Computed values

vdW-DF2 predicts that Fe2AlGe (space group Pmmm) (P4/mmm order with 33% unlike pairs) has a density of states within about 0.4 eV of the Fermi level of 0.910 states/eV per atom and a largest spin moment on one atom of 0.000 μB.
DFT-r2SCAN gives FeCdIn5 (space group Ama2, #40) a density of states within about 0.4 eV of the Fermi level of 0.512 states/eV per atom, a spin polarisation near the Fermi level of -22.46 % and a largest spin moment on one atom of 2.833 μB.
DFT-PBEsol gives Hf2V7C6 (space group P1, #1) a density of states within about 0.4 eV of the Fermi level of 0.455 states/eV per atom.
DFT-PBEsol gives NpGa3 (space group P4/mmm, #123) (remark: not the ground state) a density of states within about 0.4 eV of the Fermi level of 1.710 states/eV per atom and a largest spin moment on one atom of 3.319 μB. In experiments on NpGa3 (Pm-3m), the ordered moment is 1.56 μB (polycrystal, for Np, 237Np Mössbauer hyperfine field).
DFT-r2SCAN predicts that MnGa6 (space group Cmcm, #63) has a density of states within about 0.4 eV of the Fermi level of 0.273 states/eV per atom.
mTASK predicts that MoSn3Te8 (space group P3m1, #156) (remark: doubtful) has a density of states within about 0.4 eV of the Fermi level of 0.385 states/eV per atom and a largest spin moment on one atom of 2.679 μB.
DFT-r2SCAN gives Ta3W2Mo (space group Cmmm, #65) a density of states within about 0.4 eV of the Fermi level of 0.752 states/eV per atom.
DFT-r2SCAN predicts that Ru3Pd3Al5Sn (space group Cmm2, #35) (-1% biaxial strain in the (001) plane) has a density of states within about 0.4 eV of the Fermi level of 0.242 states/eV per atom, an energy relative to the unstrained cell of 3.049 meV/atom and a mean in-plane stress, positive in tension of -3.398 GPa.